In the lab, unstrained AlAs (F-43m) shows a volume of 22.67 Å³/atom (diffraction). At the PET-OMat-S (machine-learned potential) level, aluminum arsenide (-0.8% biaxial strain in the (110) plane) shows a volume per atom of 23.3 A^3/atom. According to GW (G0W0@PBEsol), AlB₃N₄ in P-43m has a theoretical band gap of 5.12 eV. When unstrained W (Im-3m) is measured, the volume is 15.85 Å³/atom (298 K, diffraction). At the EAM (force field) level, tungsten (+1% biaxial strain in the (111) plane) shows a volume per atom of 15.7 A^3/atom. Experiment gives SnTe (rock salt, Fm-3m) at ambient pressure a zone-centre TO phonon of 3.2 meV (4 K). According to PBEsol, cubic tin telluride (at 6 GPa) (remark: without LO-TO splitting) has an ω_max(Γ) of 78 cm-1. Experiment gives unstrained CaO (phase not stated) an electron mass of 0.5 m_e (700 K, Hall mobility). According to LDA, calcium oxide (+1.6% uniaxial strain along [111], other dimensions held) has a me* of 0.55 m0. According to GFN1-xTB (tight binding), B₃N₂P in I-4m2 has a theoretical band gap of 3.24 eV. At the PBEsol level, ZnInGaSe₄ in I-4 shows a reciprocal of the direction-averaged inverse hole effective mass of 0.240 m0, a Voigt–Reuss–Hill shear modulus of 21.76 GPa, a polycrystalline Young's modulus (Hill) of 55.09 GPa, a c11 of 58.44 GPa, a c12 of 35.86 GPa and a c13 of 27.44 GPa. At the PBEsol level, TiRu2Al in Fm-3m (on the lattice of TiNi2Al) shows an electrical resistivity at 300 K of 15.8 μΩ cm. At the PBEsol level, Ni₂C in I4/mcm shows a theoretical band gap of 0.00 eV. At the PBEsol level, zircon-type ZrSiO₄ (at 20 GPa) shows a lowest optical-branch frequency at the BZ center (negative for an imaginary mode) of -54.24 cm-1. According to HSE06@PBE, InGa2P2As in P3m1 has a theoretical band gap of 1.38 eV. At the GLLB-SC level, InAl2N3 in I-4m2 (-3% biaxial strain in the (001) plane) shows a me* of 0.26 m0. At the r2SCAN level, Sc₃AgN in Pm-3m (on the lattice of Sc3InN) shows a D(E) averaged from about 0.2 eV below to about 0.2 eV above EF of 1.353 states/eV per atom, an orientationally averaged unscreened plasma frequency of 2.149 eV and a bulk resistivity × MFP, directional mean of 10.75 10⁻¹⁶ Ω m². According to PET-MAD-S 1.6 (machine-learned potential), CuRh in P-3m1 (remark: without LO-TO splitting) has an ω_max(Γ) of 243 cm-1. At the PBEsol level, In₂NAs in R3m shows a D(E) averaged from about 0.2 eV below to about 0.2 eV above EF of 0.195 states/eV per atom, a Fermi-surface average of vF of 3.556 10⁵ m/s, an orientationally averaged unscreened plasma frequency of 2.117 eV, an intraband plasma energy for polarisation parallel to the basal plane of 2.366 eV, a free-carrier plasma energy in the c direction of 1.500 eV and a bulk resistivity × MFP, directional mean of 52.91 10⁻¹⁶ Ω m². Experiment gives BN (F-43m) a Poisson's ratio of 0.12 (single crystal, dense-aggregate value from single-crystal elastic constants). Experiment gives unstrained BN (cubic, F-43m) a Young's modulus of 850 GPa (ceramic, 298 K). Experiment gives unstrained BN (zincblende, F-43m) a shear modulus of 399 GPa (single crystal, Brillouin scattering). At the PBEsol level, c-boron nitride (+2.4% uniaxial strain along [001]) shows a Voigt–Reuss–Hill shear modulus of 376.6 GPa, a polycrystalline Young's modulus (Hill) of 840.1 GPa, an elastic strain energy of 7.537 meV/atom, a uniaxial stress σ (positive in tension) of 17.41 GPa and a Poisson's ratio from the Hill-averaged bulk and shear moduli of 0.115.